orthorhombic tantalum digermanide (TaGe2) (Pnma); PET-MAD-S 1.6 (machine-learned potential); volume: 16.7 Å³/atom; vs measured: TaGe2 (P6222): volume 15.79 Å³/atom (diffraction)
tetragonal MgZrAu (P4/nmm); EAM (force field); shear modulus (Hill average): 16.93 GPa; Young's modulus (Hill average): 47.10 GPa; elastic constant C11: 77.43 GPa; elastic constant C12: 75.39 GPa; elastic constant C13: 68.26 GPa; elastic constant C33: 72.76 GPa
orthorhombic ordered Sc3Te0.5Se0.5 (Amm2), under biaxial strain of +3% in the (001) plane; HISS+SOC; calculated band gap: 0.00 eV
rhombohedral BaMoCl6 (R-3); LDA (remark: doubtful: it includes the strain energy of another functional's geometry); formation energy: -1.65 eV/atom
tetragonal Hg2BeTe3 (I4/mmm); GGA-PBEsol (remark: without LO-TO splitting); highest zone-center phonon frequency: 265 cm-1
SnGe9 (I-4m2); GGA-PBEsol; formation energy: 0.02 eV/atom
Ba2Mg2Sb3 (C2/m); HSE; calculated band gap: 0.75 eV
monoclinic ordered HfSSe0.5Te0.5 (Cm), Cm ordered phase, 50% dissimilar pairs; rVV10; volume: 25.9 Å³/atom
hexagonal SrIr3Ga2 (P6/mmm); HSE (remark: doubtful); density of states within about 0.2 eV of the Fermi level: 0.324 states/eV per atom
monoclinic BaAl2ZrO6 (P2_1/c), under biaxial strain of +2.4% in the (001) plane; GGA-PBEsol; mean electron effective mass: 0.45 m_e
orthorhombic Ti3Ta3Si4 (Amm2); optB88-vdW; density of states within about 0.2 eV of the Fermi level: 0.349 states/eV per atom
cubic MnAg2Sn (Fm-3m), with the lattice vectors of MnPd2Sn; LDA; density of states within about 0.2 eV of the Fermi level: 0.415 states/eV per atom; mean Fermi velocity: 5.977 10⁵ m/s; spin polarisation near the Fermi level: -35.95 %; largest spin moment on one atom: 3.397 μB
trigonal ordered Ta0.5Nb0.5N (P-3m1); optB88-vdW; calculated band gap: 0.00 eV
trigonal CrCl6 (P-31m), with the lattice vectors of MoCl6; r2SCAN+D3(BJ); largest spin moment on one atom: 2.231 μB
hexagonal K4Na2PBi (P-6m2); r²SCAN; formation energy: -0.45 eV/atom
GdHgGa (P63/mmc), +1% uniaxial strain along [1-100]; GGA-PBEsol; density of states within about 0.2 eV of the Fermi level: 0.608 states/eV per atom; spin polarisation near the Fermi level: -21.79 %; largest spin moment on one atom: 6.895 μB; energy relative to the unstrained cell: 0.725 meV/atom; uniaxial stress, positive in tension: 1.224 GPa
monoclinic Yb2CN2Cl2 (C2/m); optB86b-vdW+U+SOC (remark: 4f levels left out); calculated band gap: 4.80 eV
Ba2UCdO6 (Fm-3m); HSE; formation energy: -2.82 eV/atom
tetragonal zirconium diselenide (ZrSe2) (P4/nmm); HSE (remark: doubtful: it includes the strain energy of another functional's geometry); formation energy: -1.23 eV/atom
Hf3WN6 (Cmc21); vdW-DF3-opt2 (remark: doubtful: it includes the strain energy of another functional's geometry); formation energy: -1.44 eV/atom
monoclinic BaSrMgLaTe4 (P2/m); HISS; calculated band gap: 0.00 eV
NaSr3Pd (I4mm); r²SCAN; density: 2.979 g/cm³; mean distance to the nearest neighbour: 2.971 Å; lattice constant a: 5.993 Å; lattice constant c: 12.18 Å; mean distance from the Na site to its first shell of neighbours: 2.936 Å
triclinic Hf4ZrTiS2Se10 (P1), under biaxial strain of +3% in the (001) plane; HSE06+D3(BJ); calculated smallest direct gap: 1.131 eV
trigonal Rb2MoF6 (P-3m1), with the lattice vectors of Cs2MoF6; r²SCAN (remark: doubtful: the cells may be in different spin or electronic states, so their differences needn't come from the stated change); refractive index at 193 nm: 1.853; extinction coefficient at 193 nm: 0.045